Computed values

monoclinic C$_{6}$H$_{4}$ClNO [P2$_{1}$, No. 4], +2% biaxial strain in the (100) plane, other dimensions held
functional: HSE06+D3(BJ)
computed smallest direct gap: 2.225 eV

orthorhombic K$_{4}$Au$_{2}$PBi [Amm2, No. 38], +1% uniaxial strain along [100]
functional: HSE
computed smallest direct gap: 1.560 eV
energy relative to the unstrained cell: 0.448 meV/atom
uniaxial stress, positive in tension: 0.121 GPa

rhombohedral Sr$_{2}$AgO$_{2}$I [R$\bar{3}$m, No. 166]
functional: MGGAC
computed smallest direct gap: 3.286 eV

rhombohedral BiFeO3 [R3c], -1% biaxial strain in the (11-20) plane
functional: r²SCAN
computed smallest direct gap: 1.918 eV

monoclinic ordered Ta$_{1.5}$Nb$_{0.5}$O$_{5}$ [Cm, No. 8], at 8 GPa
functional: GLLB-SC
remark: doubtful: the cell's symmetry or starting geometry may have kept it from a lower structure
computed smallest direct gap: 4.983 eV

Ca3Cu2Hg2P4 [P-3m1]
functional: HSE
computed smallest direct gap: 0.940 eV

C18Br6 [Fdd2], at 4.5 GPa
functional: GW (G0W0@PBEsol)
computed smallest direct gap: 2.050 eV

Cu2CdSiSe2Te2 [Fmm2], -2.25% biaxial strain in the (100) plane, other dimensions held
functional: GGA-PBEsol
computed smallest direct gap: 0.267 eV

monoclinic Cu$_{2}$SiSe$_{3}$ [Cc, No. 9], -2.4% biaxial strain in the (010) plane, other dimensions held
functional: HSE
computed smallest direct gap: 1.671 eV
hole mass (harmonic mean over directions): 0.344 m_e

C10H6O6 [C2/c], at 3 GPa
functional: LDA
computed smallest direct gap: 2.171 eV

orthorhombic Mg$_{2}$TiO$_{4}$ [Imma, No. 74], -2.4% biaxial strain in the (010) plane
functional: GGA-PBEsol
computed smallest direct gap: 3.336 eV

trigonal CaCu$_{2}$Te$_{2}$ [P$\bar{3}$m1, No. 164]
functional: SCAN
computed smallest direct gap: 1.341 eV

trigonal Mg$_{4}$SnSiO$_{8}$ [P3m1, No. 156], +2% uniaxial strain along [1-100]
functional: TASK
computed smallest direct gap: 4.674 eV

tetragonal Zr$_{2}$GeSiO$_{8}$ [I$\bar{4}$, No. 82]
functional: optB88-vdW
computed smallest direct gap: 4.173 eV

tetragonal LiBaAgHfS$_{4}$ [P$\bar{4}$2c, No. 112]
functional: PBEsol0
computed smallest direct gap: 3.381 eV
median energy of the optical transitions: 7.482 eV

trigonal LiNiO$_{6}$I [P312, No. 149]
functional: LDA+U
computed smallest direct gap: 1.395 eV

monoclinic Hf$_{3}$ZrNi$_{4}$Ga$_{2}$Sb$_{2}$ [C2, No. 5], +2.4% uniaxial strain along [001], other dimensions held
functional: HSE
computed smallest direct gap: 0.558 eV
energy relative to the unstrained cell: 7.441 meV/atom
uniaxial stress, positive in tension: 5.787 GPa

monoclinic K$_{2}$HgCl$_{4}$ [C2/m, No. 12]
functional: HSE
computed smallest direct gap: 4.253 eV

rhombohedral KLiNb$_{2}$Se$_{6}$ [R3, No. 146]
functional: HSE
computed smallest direct gap: 1.460 eV

orthorhombic K$_{2}$TlPO$_{4}$ [Imm2, No. 44]
functional: DD-RSH-CAM
computed smallest direct gap: 6.757 eV

rhombohedral CaY$_{2}$ZrO$_{6}$ [R3, No. 146]
functional: HSE
computed smallest direct gap: 6.434 eV

triclinic C$_{3}$H$_{10}$Cl$_{2}$N$_{2}$O$_{4}$ [P$\bar{1}$, No. 2]
functional: HSE06+D3(BJ)
computed smallest direct gap: 7.652 eV
hole mass (harmonic mean over directions): 3.630 m_e

hexagonal RbPbGeO$_{3}$F [P$\bar{6}$m2, No. 187], on the lattice of CsPbGeO3F
functional: GW (G0W0@r2SCAN)
computed smallest direct gap: 4.880 eV

P2O5 [P63/mmc]
functional: revM06
computed smallest direct gap: 5.197 eV

orthorhombic KAuSe [Cmcm, No. 63]
functional: WC
computed smallest direct gap: 1.984 eV

PbHfS3 [Pm-3m]
functional: HSE
computed smallest direct gap: 1.668 eV

CaSe [R-3m]
functional: HSE06+D3
computed smallest direct gap: 3.407 eV
experiment: CaSe (phase not stated): smallest direct gap 4.9 eV (2 K, at X)

monoclinic C$_{16}$H$_{6}$Cl$_{2}$N$_{4}$ [P2$_{1}$/c, No. 14], at 1 GPa
functional: RS-DDH
remark: doubtful: the cell may not be fully relaxed
computed smallest direct gap: 2.892 eV

triclinic Ga$_{3}$AlP$_{2}$SbAs [P1, No. 1]
functional: SCAN
computed smallest direct gap: 0.537 eV

Pt3S2Te2Se2, sheet, -1% biaxial strain in its plane
functional: r²SCAN
computed smallest direct gap: 0.999 eV

ZnSnSb2 [I-42d], +1.6% uniaxial strain along [110]
functional: HISS
computed smallest direct gap: 0.801 eV
experiment: unstrained ZnSnSb2 (I-42d): band gap 0.4 eV

orthorhombic C$_{5}$H$_{3}$At$_{2}$N [Fmm2, No. 42], on the lattice of C5H3I2N
functional: rVV10
computed smallest direct gap: 2.584 eV